DFT (r2SCAN) predicts that the (112) facet of VAs2 in I4/mcm has a γ_surf of 0.82 J m-2. DFT (r2SCAN) predicts that the (101) surface of CaNiGe in Pnma (no spin) has an electron work function of 2.49 eV. a hydrogen-like model (on r2SCAN+rVV10's band mass) gives a Cl-on-O substitution in Tl2SrO2 in R-3m (remark: a hydrogen-like estimate) a Cl donor level below the conduction band minimum (HSE06) of 0.01 eV and a deepest defect level from the nearest band edge (HSE06) of 0.01 eV. DFT (r2SCAN) predicts that a neutral Al vacancy defect in Pm8Al3N6 in P-3m1 (remark: 4f moments left out) has a change in net magnetic moment per vacancy of 0.00 μ_B. hybrid DFT (HSE06) gives Sr2GeO4 in Fd-3m a calculated electronic band gap of 3.06 eV. r2SCAN+rVV10 gives Rb2Sc6Te9 in P-62m a total magnetic moment per atom of 0.00 μ_B/atom. DD-r2SCANH with spin-orbit coupling gives AsPSe3 in P21/c an offset of the lowest direct gap above the band gap computed with DD-r²SCANH of 0.16 eV. DFT (r2SCAN) gives Sr2CoGeO6 in P4/mmm a total magnetic moment per atom of 0.00 μ_B/atom. DFT (r2SCAN) predicts that the (111) facet of MnAs2 in Pa-3 has a γ_surf of 0.80 J m-2. r2SCAN+rVV10 gives CsSbS2 in C2/c a theoretical density of 3.73 g/cm^3, an E_compound − E_competing phases of 27 meV per atom and a cohesive energy per atom of 3.30 eV atom⁻¹. DFT (r2SCAN) gives the (012) facet of La4NiN2 in Cmcm a γ_surf of 0.65 J m-2. DFT (r2SCAN) gives the (331) facet of Hf3GeSi5 in Cmcm an electron work function of 4.38 eV. r2SCAN+rVV10 gives Sn4Se3S in R-3m a shear modulus μ of 17 GPa and an E of 43 GPa. r2SCAN+D3 gives Rh2Pt3Bi2Sb4 in P-3m1 a total magnetic moment per atom of 0.00 μ_B/atom. r2SCAN (on a learned potential's structures, which DFT didn't relax again where its forces were small, with any size correction from that potential's own relaxations) gives Lu2Pt2O7 in Fd-3m (ion: Cu, by: interstitial, directions: 1) a lowest energy barrier for long-range migration of interstitial Cu of 2.11 eV. DFT (r2SCAN) gives NiPt in P-3m1 a formation enthalpy of 0.01 eV atom⁻¹. Experimentally, NiPt (P4/mmm) has a formation enthalpy of -19 kJ/mol (298 K, calorimetry).